Simulation summary

Task: estimate the r²SCAN result for BaSrZr<sub>2</sub>O<sub>6</sub> (#63) (+0.8% biaxial strain in the (001) plane).
Answer: V/N 15 Å³/atom

Q: What does PBEsol give for ZrHfO<sub>4</sub> (#11)?
A: The formation energy per atom is -3.6 eV/atom.

Q: What does r²SCAN give for CdScAlTe<sub>4</sub> (#82)?
A: The formation energy per atom is -0.8 eV/atom.

Q: What does r²SCAN give for KAg<sub>2</sub>Cl<sub>3</sub> (#71)?
A: The shear modulus (VRH average) is 8.41 GPa, the E<sub>Hill</sub> is 23.30 GPa, the ν (Hill average) is 0.386, the polycrystalline P-wave velocity is 3.301 km/s and the polycrystalline transverse sound velocity is 1.423 km/s.

Q: What does r²SCAN+D4 give for Al<sub>2</sub>AsSb (#156)?
A: The formation energy per atom is -0.4 eV/atom.

Task: estimate the HSE06 result for Cr2OSI2 (Pmm2).
Answer: net spin moment 1.0 μ_B/atom

Task: estimate the PBE result for Na<sub>6</sub>SbBi (#187) (-0.5% uniaxial strain along [1-100]).
Answer: lowest optical phonon frequency at Γ (imaginary shown as negative) 37.32 cm-1

Q: What does HSE06@PBE give for In<sub>3</sub>GaP<sub>4</sub> (#38) (+2.25% shear strain between [100] and [010])?
A: The calculated bandgap is 1.3 eV.
Experiment gives In0.75Ga0.25P (P63mc) a band gap of 1.6 eV (nanostructure, 10 K, photoluminescence assigned to band-to-band emission).

Task: estimate the PBE+D3(BJ) result for Hf2ZrS6 (C2/m).
Answer: hole effective mass (harmonic mean over directions) 0.639 mₑ

Q: What does PET-OMat-S (machine-learned potential) give for cubic InN?
A: The polycrystalline transverse sound velocity is 2.886 km/s and the elastic-constant Debye temperature T<sub>D</sub> is 380.1 K.
When InN (P63mc) is measured, the Debye temperature is 660 K (298 K).

Task: estimate the r²SCAN result for RuNiPt<sub>2</sub> (#123).
Answer: net spin moment 0.5 μ_B/atom

Task: estimate the PBEsol result for rock-salt KF (-1% uniaxial strain along [001]).
Answer: V/N 19 Å³/atom
Experimentally, unstrained KF (Fm-3m) has a volume of 19.11 Å³/atom (diffraction).

Task: estimate the rigid-ion Morse (force field) result for Sc<sub>2</sub>O<sub>3</sub> (#167) (-1% uniaxial strain along [0001]).
Answer: strain energy E<sub>s</sub> 0.780 meV atom⁻¹ and uniaxial normal stress (compression negative) -2.138 GPa

Q: What does PBE give for PbHfO2S (P4/mmm)?
A: The unit-cell parameter a is 4.127 angstrom, the c-axis lattice parameter is 5.187 angstrom, the density is 8.453 g/cm3 and the mean nearest-neighbor separation is 2.341 angstrom.

Q: What does PBEsol give for Sc<sub>3</sub>Ta<sub>2</sub> (#156)?
A: The V/N is 20 Å³/atom.

Task: estimate the rSCAN result for Fe (#139).
Answer: calculated bandgap 0.0 eV
Experimentally, Fe (Im-3m) has a band gap of 0 eV (a metal, no gap).

Q: What does LDA give for ScNi<sub>5</sub> (#191)?
A: The net spin moment is 0.0 μ_B/atom.

Task: estimate the r²SCAN result for NbWCo<sub>6</sub> (#187) (spins ferromagnetic) (remark: doubtful: it includes the strain energy of another functional's geometry).
Answer: formation energy per atom 0.0 eV/atom

Task: estimate the PET-OMat-S (machine-learned potential) result for In<sub>6</sub>GaNAs<sub>6</sub> (#160).
Answer: lowest optical phonon frequency at Γ (imaginary shown as negative) -99.41 cm-1

Q: What does MACE-MPA-0 (machine-learned potential) give for Co<sub>2</sub>AlNi (#187)?
A: The bulk modulus is 175 GPa.

Task: estimate the r²SCAN result for Y5GaN6 (P-6m2) (remark: without LO-TO splitting).
Answer: ω<sub>max</sub>(Γ) 748 cm-1

Q: What does PBEsol give for Ba3Ti2ZrO9 (Cmmm) (-2.4% biaxial strain in the (001) plane)?
A: The calculated minimum direct energy gap is 2.147 eV.

Q: What does PBEsol+D3 give for CdHgSTe (#160)?
A: The formation energy per atom is -0.3 eV/atom.

Q: What does MACE-MPA-0 (machine-learned potential) give for MgZnSiO<sub>4</sub> (#74) (+1.2% uniaxial strain along [010])?
A: The strain energy E<sub>s</sub> is 0.863 meV atom⁻¹ and the uniaxial normal stress (compression negative) is 2.339 GPa.